{"formula": "cobalt phosphorus trisulfide", "sg": "C2/m, no. 12", "xc": "BEEF-vdW", "cell volume per atom [Å^3/atom]": 19.3}
{"formula": "Nb₃CuO₈", "sg": "P2₁/c, no. 14", "xc": "r2SCAN0", "calculated bandgap energy [eV]": 2.90, "experiment": "band gap = 1.3 eV (300 K)"}
{"formula": "rock-salt sodium fluoride", "sg": "Fm3̄m, no. 225", "case": "at the r2SCAN geometry", "xc": "diffusion Monte Carlo", "E_coh [eV atom⁻¹]": 3.96, "experiment": "cohesive energy = 3.96 eV per atom (NaCl type)"}
{"formula": "cubic perovskite barium zirconate", "xc": "DFT-HSE06", "polycrystalline shear modulus G [GPa]": 102, "isotropic Young's modulus [GPa]": 253, "Poisson coefficient ν in the isotropic approximation": 0.244, "C11 [GPa]": 321, "C12 [GPa]": 87.1, "C13 [GPa]": 87.1, "experiment": "shear modulus = 103 GPa (cubic perovskite), Young's modulus = 240.5 GPa (polycrystal, 96% dense, 298 K), Poisson's ratio = 0.31"}